[DFT-HSE06] AlHS2 in Cmc21: calculated lowest direct bandgap = 2.83 eV
[DFT-HSE06] CaBiF7 in Cmcm: calculated lowest direct bandgap = 4.36 eV
[DFT-HSE06] LaNaCs2Sb2 in P-4m2: calculated lowest direct bandgap = 2.03 eV
[r²SCAN0] Li2CO3 in Cc: calculated lowest direct bandgap = 8.87 eV, crystal density = 2.25 g/cc, energy relative to the most stable decomposition products = 11 meV atom⁻¹; vs observed: Li2CO3 (C2/c): optical gap = 7.5 eV (roughly, between 7.1 and 7.6 eV by the onset's assumed shape, at 295 K, by reflection electron energy loss spectroscopy), density = 2.11 g/cm³ (273 K)
[DFT-r2SCAN] Mg2NI in I-42d: calculated lowest direct bandgap = 2.59 eV
[DFT-HSE06] In2BaP2 in P21/m: calculated lowest direct bandgap = 0.95 eV
[r²SCAN0] antifluorite dilithium oxide: calculated lowest direct bandgap = 8.54 eV, crystal density = 2.12 g/cc, energy relative to the most stable decomposition products = -758 meV atom⁻¹; vs observed: density = 2.02 g/cm³
[DFT-r2SCAN] VNb2N5 in Cmcm: calculated lowest direct bandgap = 0.71 eV
[DFT-HSE06] Nb6NaO15F in Amm2: calculated lowest direct bandgap = 3.74 eV, crystal density = 4.75 g/cc, energy relative to the most stable decomposition products = 60 meV atom⁻¹
[DFT-r2SCAN] PdFeLi2O4 in P-1: calculated lowest direct bandgap = 0.97 eV
[DFT-HSE06] CsCu2Sc3Te6 in C2/m: calculated lowest direct bandgap = 1.12 eV
[HSEsol] vacancy-ordered double perovskite cesium palladium(IV) bromide: calculated lowest direct bandgap = 1.70 eV, crystal density = 4.71 g/cc, energy relative to the most stable decomposition products = -33 meV atom⁻¹
[DFT-r2SCAN] VCr3S6 in R3: calculated lowest direct bandgap = 0.51 eV
[DFT-HSE06] VCsSe2 in P-1: calculated lowest direct bandgap = 1.77 eV
[r²SCAN+U] ReVNiO7 in R3: calculated lowest direct bandgap = 2.51 eV
[DFT-HSE06] SnCd2S4 in Imma: calculated lowest direct bandgap = 1.27 eV
[DFT-HSE06] PdMnF4 in Cmmm: calculated lowest direct bandgap = 2.53 eV, crystal density = 4.79 g/cc
[HSEsol] Cu2WSe4 in I-42m: calculated lowest direct bandgap = 2.25 eV, calculated band-gap energy (incl. SOC) = 1.96 eV, crystal density = 6.21 g/cc, energy relative to the most stable decomposition products = 31 meV atom⁻¹
[r²SCAN+rVV10] sodium triborate in P21: calculated lowest direct bandgap = 5.58 eV
[DFT-HSE06] osmium sesquisilicide in P-4c2: calculated lowest direct bandgap = 1.38 eV; vs observed: Os2Si3 (Ru2Si3 type, orthorhombic, Pbcn): band gap = 2.3 eV (300 K, direct)
[r²SCAN+rVV10] Bi2HgCs4 in R-3m: calculated lowest direct bandgap = 0.94 eV
[DFT-HSE06] AuCuNa2Br6 in P1: calculated lowest direct bandgap = 1.14 eV
[DFT-r2SCAN] WGdO4Cl in C2/m: calculated lowest direct bandgap = 3.94 eV
[r²SCAN+D4] CS3Cl4 in P-1: calculated lowest direct bandgap = 2.68 eV